We ran DFT-PBEsol on Fe<sub>5</sub>CoNi<sub>2</sub>B<sub>8</sub> (space group Pm, #6) ([100] axis strained uniaxially by -2%) and found that its density of states within about 0.4 eV of the Fermi level is 0.620 states/eV per atom, its spin polarisation near the Fermi level is -45.26 %, its largest spin moment on one atom is 0.976 μB, its energy relative to the unstrained cell is 1.347 meV/atom and its uniaxial stress, positive in tension is -3.065 GPa.

We ran DFT-PBEsol on In2Al4N5P (space group P3m1) (+1% biaxial strain in the (0001) plane, other dimensions held) and found that its density of states within about 0.4 eV of the Fermi level is 0.043 states/eV per atom, its energy relative to the unstrained cell is 2.534 meV/atom and its mean in-plane stress, positive in tension is 3.124 GPa.

We ran DFT (r2SCAN) on TiNbN<sub>2</sub> (space group P321, #150) and found that its density of states within about 0.4 eV of the Fermi level is 0.388 states/eV per atom.

When Ca<sub>2</sub>RuO<sub>4</sub> (space group Cmce, #64) (under biaxial strain of -2% in the (001) plane) is calculated with DFT (r2SCAN), the density of states within about 0.4 eV of the Fermi level is 0.237 states/eV per atom, the spin polarisation near the Fermi level is -82.85 %, the largest spin moment on one atom is 1.451 μB, the energy relative to the unstrained cell is 7.607 meV/atom and the mean in-plane stress, positive in tension is -4.858 GPa. Experimentally, Ca2RuO4 (Pbca) has an ordered moment of 1.3 μB (for Ru, by neutron diffraction, on a powder).